Formula, Space group, System, Functional, Remark, Result, expt.
monoclinic TaNbC2, "C2/m, no. 12", -, SevenNet-l3i5 (machine-learned potential), -, incompressibility 311 GPa, -
monoclinic YSc2AlN4, "Cm, no. 8", "C_N defect (next to 1 Al, 4 Sc and 1 Y), 1-in-16 replacement", r²SCAN, -, substitutional energy 4.3 eV, -
orthorhombic Hf2TiC3, "Cmmm, no. 65", "(010) facet, 13.5 Å thin film", GGA-PBEsol, -, WF 4.3 eV, -
TaNbS2Te2, P-6m2, -, LDA, doubtful, N(E) within ~0.4 eV of E_F 0.804 states/eV per atom, -
NaLiCO3, C2/m, -, MACE-MPA-0 (machine-learned potential), -, highest phonon frequency at q = 0 for the cell used in the calculation 1394 cm⁻¹, -
orthorhombic Cs2LiVS4, "Fddd, no. 70", "(100) facet, 5.8 Å thin film", GGA-PBEsol, -, valence band maximum below the vacuum level 3.7 eV, -
Al4SiO8, C2/m, "(001) surface, 14.8 Å film", RPBE, -, E_vac − E_CBM 3.7 eV, -
monoclinic ZrVS2Se2, "Pm, no. 6", -, PBE+D3(BJ), -, atomic volume 20 Å3/atom, -
orthorhombic AlH3, "Pnnm, no. 58", "Ge_Al defect (site 2 of 2), dopant: Ge, 8.33%", GGA-PBEsol, doubtful, total magnetic moment per cell 0.457 Bohr magnetons; maximum local spin moment 0.082 Bohr magnetons, -
monoclinic ZrSnS2Se2, "P2/m, no. 10", "isolated sheet, layer count 1", PBE+D3(BJ), -, cleavage energy E_cl 0.4 J m⁻², -
orthorhombic SnGeO4, "Pmn2_1, no. 31", "v_Ge⁰ defect, supercell size: 24 atoms", optB88-vdW, -, total magnetic moment per cell 3.989 Bohr magnetons; maximum local spin moment 0.604 Bohr magnetons, -
monoclinic NaOH, "P2_1/m, no. 11", "(010) facet, 6.7 Å thin film", RPBE, -, valence band maximum below the vacuum level 3.5 eV, -
trigonal SnSi3Ge4, "P3m1, no. 156", "v_Ge⁰ defect (site 4 of 4), 32-atom supercell, referenced to the pure elements", GGA-PBE, -, formation energy E_f 2.9 eV, -
ilmenite NaSbO3, "R-3, no. 148", -, MACE-MPA-0 (machine-learned potential), -, E_f -1.8 eV atom⁻¹, -
Al4GeO8, C2/m, "(001) surface, 7.6 Å film", r²SCAN, -, E_surf 1.6 J m⁻², -
tetragonal Cs2AgBiBr6, "P4/mmm, no. 123", -, GGA-PBEsol, -, E_f -1.2 eV atom⁻¹, -
orthorhombic Ge2SSe, "Pmc2_1, no. 26", "isolated sheet, 3L", HSE06@PBE, -, calculated bandgap 1.5 eV, "bulk Ge2SSe (alloy, Pnma): band gap = 1.38 eV (polarised absorption and photoreflectance)"
monoclinic MoReS4, "Pm, no. 6", -, r2SCAN+rVV10, -, N(E) within ~0.2 eV of E_F 0.500 states/eV per atom, -
trigonal InGaN2, "P3m1, no. 156", "v_In⁰ defect (site 2 of 3), supercell size: 36 atoms", GGA-PBEsol, -, calculated energy gap between occupied and unoccupied states 0.000 eV, -
HfWO5, Pmc21, "neutral W-on-Hf antisite, 28-atom cell", LDA, "doubtful: the moment doesn't fit the electron count, so bands are partly filled on this k-mesh", total magnetic moment per cell 1.311 Bohr magnetons; maximum local spin moment 0.585 Bohr magnetons, -
orthorhombic ZrTiN, "Pmn2_1, no. 31", "(100) facet, 7.8 Å thin film", LDA, -, WF 3.3 eV, -
L21 CrCo2Si, -, "Nb_Cr defect, 1-in-8 replacement", r²SCAN, -, substitutional energy -0.4 eV, -
TiSnS4, Imma, -, PET-OMat-S (machine-learned potential), -, atomic volume 22 Å3/atom, -
AuNiPdSn, P3m1, "(11-20) surface, 4.0 Å film", WC, doubtful: it includes the strain energy of another functional's geometry, E_surf 1.1 J m⁻², -
cubic CsK3F4, "Pm-3m, no. 221", -, GGA-PBEsol, -, "orientationally averaged electronic relative permittivity ε_r,∞ 2.134; orientationally averaged refractive index in the long-wavelength limit 1.461; optical anisotropy Δn (n_e − n_o) 0.000", -
rhombohedral CdSnO3, -, -, GGA-PBE, -, unit-cell parameter a 5.556 Å; unit-cell edge length c 15.28 Å, "a = 5.453, c = 14.96 Å"
orthorhombic TiW, "Cmmm, no. 65", "(010) facet, 11.3 Å thin film", WC, -, WF 4.7 eV, -
Ti2NbVO8, P1, -, PET-OMat-S (machine-learned potential), -, atomic volume 11 Å3/atom, -
orthorhombic Si2C, "C222_1, no. 20", -, PET-OMAD-S (machine-learned potential), -, atomic volume 12 Å3/atom, -
ZrTaN2, P-6m2, -, GGA-PBE, -, N(E) within ~0.4 eV of E_F 0.358 states/eV per atom, -
Ga3AlO6, R3, "Zn substituting for Ga (site 1 of 3), 1 in 12", GGA-PBEsol, -, total magnetic moment per cell 0.998 Bohr magnetons; maximum local spin moment 0.107 Bohr magnetons, -
tetragonal Mg3ZnO4, "I4/mmm, no. 139", "(100) facet, 4.3 Å thin film", LDA, -, E_vac − E_CBM 2.7 eV, -